Calculations on lithium hexafluorostannate (P-31m, No. 162) (under uniaxial strain of +1% in the [11-20] direction) with PBEsol yield an electron effective mass of 0.79 m_0.

With PET-MAD-S 1.6 (machine-learned potential), we obtain for LiNiH2 (P4/mmm) (at 10 GPa) a volume per atom of 6.4 Å³/atom.

With MACE-MPA-0 (machine-learned potential), we obtain for cubic ZrO2 (Fm-3m) (remark: without LO-TO splitting) a highest Γ-point phonon frequency of 537 cm-1. Experimentally, ZrO2 (monoclinic, P21/c) has a highest zone-centre phonon of 753 cm⁻¹ (powder, Raman spectroscopy).

With HSE06, we obtain for Ba$_2$TiSnO$_6$ (P4/mmm, No. 123) (under uniaxial strain of +3% in the [110] direction) a calculated electronic band gap of 3.16 eV.

Calculations on Ga3B3N5As (P3m1) with LDA (remark: doubtful) yield a density of states N(E) averaged over approximately E$_F$ ± 0.4 eV of 0.111 states/eV per atom.

Calculations on CdZn3Te4 (P3m1) with PBE yield a K$_0$ of 41 GPa.

With PET-OMat-S (machine-learned potential), we obtain for LaNiHgSi (Cmmm, No. 65) (+2% biaxial strain in (001), no Poisson relaxation) a strain energy of 9.781 meV per atom and a mean in-plane stress σ$_∥$ (positive = tensile) of 3.549 GPa.

With PBE, we obtain for Pb$_4$Sn$_2$S$_4$TeSe (Amm2, No. 38) (biaxial ε$_∥$ = -0.5%, (001) plane) a unit cell dimension a of 6.008 Å, a b of 6.013 Å, a c-axis lattice parameter of 19.60 Å, a crystallographic density D$_x$ of 6.571 g/cm3, an average distance from each atom to its closest neighbor of 2.835 Å and a d$_{min}$(Se–first shell) of 3.037 Å.

With CHGNet 0.3.0 (machine-learned potential), we obtain for ZrMoO5 (I4mm) a lowest Γ-point phonon frequency excluding acoustic modes (imaginary reported as negative) of -131.1 cm-1.

With MACE-MPA-0+D3(BJ) (machine-learned potential), we obtain for InCu7O4 (C2/m) (remark: without LO-TO splitting) a highest Γ-point phonon frequency of 643 cm-1.

Calculations on Ta$_2$AsP (Imm2, No. 44) (-2.25% biaxial strain in (001), no Poisson relaxation) with TPSS (remark: doubtful) yield a density of states N(E) averaged over approximately E$_F$ ± 0.2 eV of 0.126 states/eV per atom.

Calculations on Pb$_3$CdSe$_4$ (R-3m, No. 166) with B3LYP yield a calculated lowest direct band-gap energy E$_{dir}$ of 1.266 eV.

Calculations on KTiOTe (Pmm2, No. 25) (+2% biaxial strain in (010), no Poisson relaxation) with PBE yield a density of states N(E) averaged over approximately E$_F$ ± 0.2 eV of 0.568 states/eV per atom, a mean carrier speed at the Fermi energy of 1.739 10⁵ m/s, a degree of spin polarisation around E$_F$ of 81.44 %, a highest spin moment of any atom of 0.894 μ_B, a strain energy of 5.705 meV per atom and a mean in-plane stress σ$_∥$ (positive = tensile) of 1.652 GPa.

Calculations on an ultrathin sheet of HfMoS$_4$ (isotropic in-plane strain of +0.75%) with MACE-MPA-0 (machine-learned potential) yield a strain energy of 1.415 meV per atom and an avg. in-plane σ$_{2D}$ (tension > 0) of 0.919 N/m.

Calculations on Ti$_8$CN$_7$ (Cmmm, No. 65) with GFN1-xTB (tight binding) yield a volume per atom of 9.3 Å³/atom.

Calculations on Ba$_2$ZrTiO$_6$ (Pmm2, No. 25) (+3% biaxial strain in (001), no Poisson relaxation) with PBE yield an average distance from each atom to its closest neighbor of 2.183 Å, a d$_{min}$(Ti–first shell) of 1.802 Å and a distance from titanium to the furthest atom in its first coordination sphere of 2.139 Å.

Calculations on an ultrathin sheet of HfSSe (+1.6% uniaxial strain along the shortest lattice vector) with HSE06@PBE yield a calculated electronic band gap of 1.56 eV.

With EAM (force field), we obtain for AuNi$_3$ (R-3m, No. 166) an elastic modulus C$_{44}$ of 39.16 GPa, a Poisson's ratio (Voigt–Reuss–Hill average) of 0.360, a longitudinal wave velocity of the polycrystalline aggregate of 3.907 km s⁻¹, a polycrystalline transverse sound velocity of 1.827 km s⁻¹ and a Debye temperature from elastic constants of 262.1 K.

With r2SCAN, we obtain for La$_2$YAlO$_6$ (P-6m2, No. 187) (fixed La$_2$ScAlO$_6$ cell) (remark: doubtful) a m$_h$* (harmonic average over directions) of 2.169 m_0.

Calculations on TiSn3Te8 (P-3m1) with LDA yield a calculated electronic band gap of 0.00 eV.

With HSE06@PBE, we obtain for W2Mo2Se7Te (Cm) (+0.75% biaxial strain in the (100) plane) a calculated lowest direct band-gap energy E$_{dir}$ of 1.548 eV.

Calculations on Ba$_3$HfSn$_2$O$_9$ (P4/mmm, No. 123) with MACE-MPA-0 (machine-learned potential) yield a volume per atom of 14.7 Å³/atom.

With CHGNet 0.3.0 (machine-learned potential), we obtain for ScInAl$_2$N$_4$ (P3m1, No. 156) a volume per atom of 12.9 Å³/atom.

Calculations on ZrVC$_2$ (R-3m, No. 166) with PBE yield a crystallographic density D$_x$ of 6.308 g/cm3, an average distance from each atom to its closest neighbor of 2.186 Å, a unit cell dimension a of 3.144 Å and a Zr-site bond length averaged over the 6 nearest neighbours of 2.296 Å.

With SevenNet-0 (machine-learned potential), we obtain for Sc$_3$TiN$_4$ (Pm-3m, No. 221) (under uniaxial strain of +3% in the [111] direction) a strain energy of 7.787 meV per atom and a longitudinal stress in uniaxial tension (+) or compression (−) of 7.926 GPa.

Calculations on Mg$_4$SnSiO$_8$ (P2/m, No. 10) with MACE-MPA-0 (machine-learned potential) (remark: without LO-TO splitting) yield a highest Γ-point phonon frequency of 772 cm-1.

Calculations on SnGe (P3m1, No. 156) with MS2 (remark: doubtful: it includes the strain energy of another functional's geometry) yield an E$_f$ of 0.08 eV per atom.

With vdW-DF-cx, we obtain for NbMoSe$_2$Te$_2$ (P-6m2, No. 187) (4.5 GPa) a volume per atom of 21.6 Å³/atom.

With PBE+U, we obtain for CsBe3CoF9 (P-6c2) a net magnetization of 0.21 μB/atom.

With PBE, we obtain for Al$_3$As$_2$Sb (P3m1, No. 156) a K$_0$ of 60 GPa.

With rev-vdW-DF2, we obtain for Sn$_4$STe$_7$ (P3m1, No. 156) an E$_f$ of -0.07 eV per atom.

With PBEsol, we obtain for V$_3$MoO$_6$ (R3, No. 146) (fixed Nb$_3$MoO$_6$ cell) (remark: doubtful) a calculated electronic band gap of 0.00 eV.